Simulation summary

[PBEsol] tetragonal YVSe4 [I41/a, tetragonal]: V/N = 24.2 Å^3/atom
[HSE06] hexagonal Mg3BN3 [P63/mmc, hexagonal], -1% biaxial strain parallel to (0001): calculated band gap = 2.72 eV
[PBEsol] wurtzite ZnS [P63mc, hexagonal], ε = +2.4% along [11-20], all other strain components zero: calculated minimum vertical band gap = 2.038 eV; vs observed: unstrained ZnS (2H, P63mc): band gap 3.91 eV (2 K, gap at Gamma)
[PET-OMat-S (machine-learned potential)] tetragonal MoNi6In [P4/mmm, tetragonal]: incompressibility = 183 GPa
[r2SCAN] Nb3CoAl3Si2 [P-62m]: unit-cell edge length a = 6.557 Å, c-axis lattice parameter = 3.530 Å, calculated density = 5.997 g/cm³, mean distance to the closest neighbouring atom = 2.509 Å
[r2SCAN] HfZr2PbO8 [I-42m], at 7.5 GPa: unit-cell edge length a = 5.087 Å, c-axis lattice parameter = 10.43 Å, calculated density = 8.568 g/cm³, mean distance to the closest neighbouring atom = 2.071 Å, shortest O nearest-neighbour distance = 2.066 Å, first-shell O bond distance (max.) = 2.102 Å
[PET-OMat-S (machine-learned potential)] orthorhombic Sc2TiTe4 [Cmmm, orthorhombic], lattice fixed to that of Sc2HfTe4 (remark: without LO-TO splitting): highest optical phonon frequency at Γ = 225 1/cm
[LDA] tetragonal Al2CO [I-42d, tetragonal]: calculated band gap = 1.84 eV
[r2SCAN+SOC] hexagonal NbRu3 [P63/mmc, hexagonal]: V/N = 14.5 Å^3/atom
[MACE-MPA-0 (machine-learned potential)] L12 ZrPt3: lowest zone-centre optic mode frequency (negative when imaginary) = 110.9 1/cm
[WC] orthorhombic ZnCdHfO4 [Amm2, orthorhombic] (remark: doubtful: it includes the strain energy of another functional's geometry): excess enthalpy over a mechanical mixture of Cmmm Zn2HfO4 and Cmmm Cd2HfO4 = 35.10 meV per atom
[HSE06] cubic Mg2NiAu [Fm-3m, cubic]: elastic tensor component C44 = 62.24 GPa, Hill-averaged Poisson ratio = 0.369
[BLYP] SrCa4S5 [C2/m] (remark: doubtful: it includes the strain energy of another functional's geometry): formation energy from the elements = -2.26 eV/atom
[r2SCAN] tetragonal Cd2SiO4 [I4/mmm, tetragonal]: calculated minimum vertical band gap = 2.665 eV
[HSE06+D3(BJ)] HfZr3SSe7 [P3m1]: calculated minimum vertical band gap = 1.492 eV, directionally averaged hole effective mass (harmonic mean) = 0.393 mₑ
[PET-MAD-S 1.6 (machine-learned potential)] orthorhombic Li2HgSiSe2Te2 [Fmm2, orthorhombic] (remark: without LO-TO splitting): highest optical phonon frequency at Γ = 399 1/cm
[HSE06] tetragonal NbVF6 [I4/mmm, tetragonal], ε = +1% along [110], all other strain components zero: net magnetization = 0.00 μB/atom
[HISS] tetragonal Hf2MoRu [P4/mmm, tetragonal]: calculated band gap = 0.00 eV
[HISS] orthorhombic ordered In0.5Ga0.5P0.5Sb0.5 [Pmm2, orthorhombic]: calculated band gap = 0.95 eV
[LDA] rhombohedral Ga4AsBi3 [R3m, rhombohedral]: formation energy from the elements = 0.01 eV/atom
[LDA] rhombohedral SrZnO2 [R-3m, rhombohedral]: incompressibility = 76 GPa
[PBEsol] rhombohedral ordered Mg0.5Zn0.5Se [R3m, rhombohedral]: incompressibility = 55 GPa
[optB86b-vdW] rhombohedral Pb2IrBiO6 [R-3, rhombohedral]: calculated band gap = 0.00 eV
[HISS] delafossite PdCoO2 [R-3m, rhombohedral], uniaxial [1-100] strain of +1.5%: calculated band gap = 0.00 eV; vs observed: unstrained PdCoO2 (R-3m): band gap 0 eV (a metal, no gap)
[WC] Sr2Mg2PdPtSi4 [C222]: calculated band gap = 0.00 eV
[r2SCAN] rhombohedral YTiN2 [R-3m, rhombohedral], lattice fixed to that of YHfN2: electronic DOS in a window of about ±0.2 eV centered on the Fermi energy = 0.389 states/eV per atom, average Fermi velocity = 4.959 10⁵ m/s
[PBEsol] C3Si2 [I41/amd]: electronic DOS in a window of about ±0.2 eV centered on the Fermi energy = 0.130 states/eV per atom
[PET-OMAD-S (machine-learned potential)] orthorhombic ordered TiSi0.5Ge0.5 [Amm2, orthorhombic]: incompressibility = 137 GPa
[r2SCAN+rVV10] tetragonal Ba2MnO2Cl2 [I4/mmm, tetragonal] (remark: not the ground state): net magnetization = 0.71 μB/atom
[TPSS] orthorhombic OsB2: electronic DOS in a window of about ±0.2 eV centered on the Fermi energy = 0.201 states/eV per atom
[r2SCAN] tetragonal Ta2Hf2Ru [I4/mmm, tetragonal]: electronic DOS in a window of about ±0.2 eV centered on the Fermi energy = 1.084 states/eV per atom, shear modulus (VRH average) = 57.85 GPa, VRH-averaged elastic modulus E = 153.7 GPa, elastic tensor component C11 = 296.5 GPa, elastic tensor component C12 = 87.59 GPa, elastic tensor component C13 = 138.1 GPa
[PET-OMAD-S (machine-learned potential)] orthorhombic ordered Si0.5Ge0.125Sn0.375 [Pmm2, orthorhombic], external pressure of 0.5 GPa: V/N = 25.0 Å^3/atom